Simulation summary

crystal & symmetry & system & measured & theory & remark & V/N [Å³ per atom] \\
\hline
Ba$_2$SrZn & P4mm & - & - & PBEsol & - & 42.6 \\
SrCaPt$_2$Ge$_6$ & Amm2 & - & - & r2SCAN & - & 20.2 \\
Sr$_2$AuP & Fm-3m & - & - & r2SCAN & - & 26.6 \\
In4BiN3 & P-43m & - & - & vdW-DF-cx & - & 20.6 \\
Sc$_3$GaC & P6$_3$/mmc & - & - & HSE06 & - & 18.3 \\
BaIr2Co & R3m & - & - & HISS & doubtful & 23.2 \\
trigonal silver fulminate (AgNCO) & R-3 & - & volume = 16.27 Å³/atom (diffraction) & HSE06 & - & 18.0 \\
tetragonal ordered In$_{0.25}$Ga$_{0.25}$Al$_{0.5}$Sb & P$\bar{4}$m2, No. 115 & - & - & PBEsol & - & 30.4 \\
PdAgCu & P3m1 & - & - & r2SCAN & - & 14.6 \\
HgS & C2 & - & HgS (F-43m): volume = 25.05 Å³/atom (diffraction) & MACE-MPA-0+D3(BJ) (machine-learned potential) & - & 23.9 \\
ZnFeP$_2$O$_7$ & P1 & - & - & SevenNet-l3i5 (machine-learned potential) & - & 11.8 \\
A15 W & - & +0.5% [110] uniaxial strain & unstrained W (Pm-3n): volume = 16.42 Å³/atom (diffraction) & r2SCAN & - & 16.2 \\
PtAu$_2$ & C2/m & - & - & SevenNet-l3i5 (machine-learned potential) & - & 17.2 \\
ordered Al$_{0.5}$Ga$_{0.5}$Pt & I4/mmm & - & - & mBEEF & - & 14.2 \\
WRu$_2$Ni & P4/mmm & +1% [001] uniaxial strain & - & MACE-MPA-0 (machine-learned potential) & - & 13.6 \\
SnCd3SSe3 & R3m & - & - & r2SCAN & - & 23.4 \\
TiRh$_2$ & Cmmm & +0.5% biaxial strain parallel to (001) & - & r2SCAN+SOC & - & 14.3 \\
MgZrCo & Cmcm & under 9 GPa & - & EAM (force field) & doubtful: it relaxed to a cell whose proportions differ from the given one's by over 8% & 16.6 \\
InGa$_2$Te$_2$Se & Cm & -1.5% biaxial strain parallel to (001) & - & rVV10 & - & 31.0 \\
FePd$_3$Al$_4$ & P4/mmm & - & - & PBEsol & - & 13.4 \\
ordered Ba$_{0.5}$Sr$_{0.5}$Te & P4/mmm & +2% [001] uniaxial strain & - & PBEsol & - & 39.8 \\
NbSi$_3$C$_4$ & Cm & - & - & GFN1-xTB (tight binding) & - & 11.9 \\
CdBi2PbO6 & R3 & - & - & SevenNet-l3i5 (machine-learned potential) & - & 15.9 \\
Cs$_2$HfCl$_2$I$_4$ & C2/m & - & - & r2SCAN+D3(BJ) & - & 39.6 \\
KClF2 & R-3m & - & - & r2SCAN+D4 & - & 22.6 \\
YScCu & I4mm & - & - & LAK & - & 23.6 \\
PdPbBr$_6$ & R-3m & - & - & r2SCAN & - & 35.0 \\
BaSr$_2$SnO & P4/mmm & - & - & PBEsol & - & 28.2 \\
ordered Rb$_{0.75}$K$_{0.25}$H & Pm-3m & - & - & MS1 & - & 26.9 \\
Sr2CN2F2 & P-3m1 & -1% uniaxial strain along [1-100] & - & HISS & - & 16.7 \\
TiNb2Al9 & Fmmm & at 7.5 GPa & - & r2SCAN+SOC & - & 14.9 \\
K$_3$NaMoWO$_8$ & P3m1 & - & - & MACE-MPA-0 (machine-learned potential) & - & 18.6 \\